DFT results

TM predicts that La$_2$CrFeB$_8$ [No. 38] has a magnetic moment per atom of 0.16 Bohr magnetons per atom. PBEsol gives Br substituting for Fe (4-fold site) in Fe3O4 [Fd-3m] (1 in 12) an energy of substitution of 3.60 eV. HSE03 gives a Hf$_5$AlPb$_2$(101) slab [No. 140] (12.3 Å thick) a work function Φ of 3.70 eV. SevenNet-0 (machine-learned potential) gives FeCo4 [P-6m2] a bulk elastic modulus of 154 GPa. HISS predicts that the (001) surface of VNbO4 [I41/a] (7.6 Å film) (remark: doubtful: it includes the strain energy of another functional's geometry) has an E$_{surf}$ of 0.67 J/m2. r²SCAN gives a Ni$_2$Si(010) slab [No. 59] (7.5 Å thick) a mean nearest-neighbour (NN) spacing of 2.296 angstrom, a geometric slab thickness excluding atomic radii of 5.904 angstrom and a min. internuclear distance of 2.281 angstrom. HSE06 predicts that the neutral Ca self-interstitial (Ca$_{\mathrm{i}}$) in Ca$_3$Cu$_4$ [No. 148] (28-atom host supercell) (remark: doubtful: the cell, or its vacuum, may be too small for this result) has a near-Fermi-level density of states (DOS, window half-width ≈ 0.4 eV) of 0.416 states/eV per atom. TPSS predicts that a 2D form of PoSbBr [No. 156] (3 monolayers) (remark: doubtful) has a work function Φ of 6.34 eV. HISS predicts that a Pd substitutional on Zn (PdZn) (6-fold site) in SrZn$_5$ [No. 191] (1 of 30 replaced) has a near-Fermi-level density of states (DOS, window half-width ≈ 0.4 eV) of 0.334 states/eV per atom. WC predicts that a La$_3$Cu(100) slab [No. 62] (10.5 Å thick) has a near-Fermi-level density of states (DOS, window half-width ≈ 0.2 eV) of 1.368 states/eV per atom. Measurements on undoped GdNbO4 (monoclinic fergusonite, C2/c) find a band gap of 4.93 eV (powder, UV-vis diffuse reflectance). HSE06 predicts that a Re substitutional on Nb (ReNb) in fergusonite GdNbO$_4$ (1 of 4 replaced) (remark: doubtful) has a theoretical max. energy gap near E$_F$ of 2.272 eV. r²SCAN predicts that the (100) surface of PuRu2Si2 [I4/mmm] (4.1 Å film) (remark: doubtful: it includes the strain energy of another functional's geometry) has an E$_{surf}$ of 2.16 J/m2. r2SCAN+rVV10 gives a WTiO$_4$(001) slab [No. 4] (5.1 Å thick) an E$_{surf}$ of 1.83 J/m2. revTPSS gives a 2D form of BSe [No. 42] (4 monolayers) an E$_{vac}$ − E$_{VBM}$ of 5.32 eV. vdW-DF-cx gives a KPF$_6$(11$\bar{2}$0) slab [No. 148] (3.7 Å thick) a CBM depth below vacuum of 1.02 eV. Experimentally, bulk Bi2Se3 (tetradymite, R-3m) has a band gap of 0.27 eV (298 K). PBEsol gives a Bi$_2$Se$_3$(0001) slab [No. 167] (6.5 Å thick) a theoretical lowest direct bandgap of 1.014 eV. MACE-MPA-0 (machine-learned potential) predicts that a neutral Ag antisite on the La site (AgLa) in La$_2$Rh$_4$AgAs$_3$ [No. 115] (30-atom supercell, elemental reference states) has an energy of formation of 3.17 eV. PBEsol gives the (10-10) surface of CePd2In [P63/mmc] (4.0 Å film) an E$_{surf}$ of 1.56 J/m2. PBEsol predicts that a LaCoAs$_2$(100) slab [No. 129] (11.7 Å thick) has a mean nearest-neighbour (NN) spacing of 2.519 angstrom, a geometric slab thickness excluding atomic radii of 9.990 angstrom and a min. internuclear distance of 2.220 angstrom. r2SCAN+D3(BJ) predicts that a LiCdBO$_3$(110) slab [No. 2] (13.1 Å thick) has a CBM depth below vacuum of 2.47 eV. r²SCAN gives Ta$_{16}$Cu$_2$Au$_2$AlGa$_3$ [No. 97] a ρ of 14.88 g/cm³, a mean nearest-neighbour (NN) spacing of 2.613 angstrom, a lattice constant a of 8.954 angstrom, a lattice constant c of 10.17 angstrom, an average distance between Ga and its 10 nearest neighbours of 2.685 angstrom and an average distance between Al and its 10 nearest neighbours of 2.661 angstrom. optPBE-vdW predicts that a Ca substitutional on Sr (CaSr) (next to 6 P and 8 Pd) in Sr$_2$Pd$_3$P$_3$ [No. 71] (12.5% Ca doping) has a near-Fermi-level density of states (DOS, window half-width ≈ 0.4 eV) of 0.387 states/eV per atom. PET-OMAD-S (machine-learned potential) gives a Sb substitutional on As (SbAs) in Sr$_2$Ru$_2$As$_2$N [No. 12] (1 of 8 replaced) an energy of substitution of 0.56 eV. r²SCAN gives a TiNb$_3$(110) slab [No. 225] (4.6 Å thick) a work function Φ of 4.45 eV. HSE06 gives a BaCoO$_2$(10$\bar{1}$0) slab [No. 152] (6.6 Å thick) a magnetic moment per atom of 0.75 Bohr magnetons per atom. revTPSS gives HfIr$_3$ [No. 221] a near-Fermi-level density of states (DOS, window half-width ≈ 0.4 eV) of 0.734 states/eV per atom. HSE06 predicts that a Zr$_6$AlAs$_2$(10$\bar{1}$0) slab [No. 189] (19.0 Å thick) has a work function Φ of 3.32 eV. DSH gives a Fe substitutional on Si (FeSi) in orthorhombic SiS$_2$ (1 of 16 replaced) a theoretical ε(lowest unoccupied) − ε(highest occupied) of 1.336 eV, a cell spin magnetic moment of 4 μB and a highest spin magnetic moment among all atomic sites of 4.047 μB. r²SCAN gives the (110) surface of RuPt5 [P4/mmm] (3.9 Å film) a work function Φ of 5.71 eV. HISS+SOC gives a CsNa$_2$H$_2$F(010) slab [No. 71] (4.6 Å thick) a theoretical band-gap energy of 4.52 eV. PBEsol gives a Cu substitutional on Ag (CuAg) in HfCo$_4$Ag [No. 216] (1 of 4 replaced) a near-Fermi-level density of states (DOS, window half-width ≈ 0.4 eV) of 1.224 states/eV per atom, a near-E$_F$ spin polarization of -57.22 %, a cell spin magnetic moment of 17.64 μB and a highest spin magnetic moment among all atomic sites of 1.279 μB. r²SCAN predicts that Nb$_8$Ru$_3$IrCo$_{12}$ [No. 166] (remark: doubtful: the cell and its end members may not have kept one structure) has a mixing enthalpy with respect to R$\bar{3}$m Nb$_2$IrCo$_3$ and R$\bar{3}$m Nb$_2$RuCo$_3$ of 0.791 meV/atom.